PBEsol predicts that Pb3Sn3Se2Te4 (C2/m) ((010) biaxial strain, ε = -3%) has a volume of 29.4 Å³/atom.

PBEsol gives CaCu (Pm-3m) a volume of 21.3 Å³/atom.

LDA predicts that WMo2Se2Te4 (P3m1) ((0001) biaxial strain, ε = -2%) has a volume of 22.4 Å³/atom.

PBEsol predicts that ordered Zr0.5Ti0.5PtSi (P-4m2) ((001) biaxial strain, ε = -4.5%) has a volume of 17.0 Å³/atom.

In the lab, Ni3S2 (R32) shows a volume of 13.60 Å³/atom (diffraction). TM gives Ni3S2 (nickel subsulfide) (R32) a volume of 12.9 Å³/atom.

When CaSc2O4 (Pnma) is measured, the volume is 12.20 Å³/atom (diffraction). MACE-MPA-0 (machine-learned potential) predicts that CaSc2O4 (P21/m) has a volume of 13.4 Å³/atom.

PBEsol gives MgLaCu2 (Fm-3m) a volume of 19.6 Å³/atom.

LDA gives Ni4AgSb (C2/m) a volume of 12.6 Å³/atom.

r2SCAN+SOC predicts that TaNb3Ni2 (Amm2) (-1.6% biaxial strain in the (100) plane) has a volume of 15.3 Å³/atom.

HSE06 predicts that In2AlSb3 (Cm) has a volume of 25.9 Å³/atom.

In experiments on unstrained SiS2 (Ibam), the volume is 24.65 Å³/atom (diffraction). PET-MAD-S 1.6+D3(BJ) (machine-learned potential) predicts that orthorhombic silicon disulfide (Ibam) (-1.5% [100] uniaxial strain) has a volume of 24.5 Å³/atom.

r2SCAN+D4 gives NH4At (P-43m) a volume of 14.2 Å³/atom.

r2SCAN predicts that FrIBrCl (R3m) has a volume of 39.9 Å³/atom.

HSE06 gives Ti2W3 (R-3m) a volume of 15.9 Å³/atom.

PBEsol predicts that ordered CsCdBr0.5Cl2.5 (Cm) has a volume of 29.0 Å³/atom.

PBEsol predicts that VW2B2 (P4/mbm) has a volume of 10.7 Å³/atom.

r2SCAN-L predicts that Cd3HgSSe3 (Pm) has a volume of 28.6 Å³/atom.

r2SCAN predicts that HfSc2Mn3Ge3 (Amm2) has a volume of 17.2 Å³/atom.

LDA gives ordered In0.5Ga0.5As0.25P0.75 (Pm) a volume of 22.8 Å³/atom.

r2SCAN+D3(BJ)-ATM predicts that CdPt5As (P4/mmm) has a volume of 16.2 Å³/atom.

LDA predicts that Mg2Sc2Ni (I4/mmm) (-1% biaxial strain in the (001) plane) has a volume of 18.8 Å³/atom.

PET-OMat-S (machine-learned potential) predicts that HfTaMg2 (P4/mmm) has a volume of 20.1 Å³/atom.

OFR2 gives CaGa3Al (I4mm) a volume of 19.8 Å³/atom.

LDA gives RbPbH2 (C2) a volume of 26.5 Å³/atom.

r2SCAN gives ordered Cd0.2Zn0.8S0.8Se0.2 (R3m) a volume of 21.2 Å³/atom.

r2SCAN+SOC gives AuCu2AsTe4 (I-42m) a volume of 27.7 Å³/atom.

PET-OMAD-S (machine-learned potential) gives CdGa4Bi4Se (R3m) a volume of 31.0 Å³/atom.

WC predicts that wurtzite GeC (P63mc) has a volume of 12.2 Å³/atom.

HSE06 gives BaSrMg (F-43m) a volume of 54.1 Å³/atom.

Experiment gives unstrained CaMg2Sb2 (P-3m1) a volume of 28.51 Å³/atom (diffraction). PET-OMat-S (machine-learned potential) predicts that CaMg2Sb2 (P-3m1) ((0001) biaxial strain, ε = +2%) has a volume of 29.7 Å³/atom.

In experiments on As2Te3 (C2/m), the volume is 28.45 Å³/atom (diffraction). HSE06+D3(BJ) gives β-As2Te3 (R-3m) a volume of 25.9 Å³/atom.

PET-OMat-S (machine-learned potential) gives Y4Hf3ZrP4 (C2/m) a volume of 20.7 Å³/atom.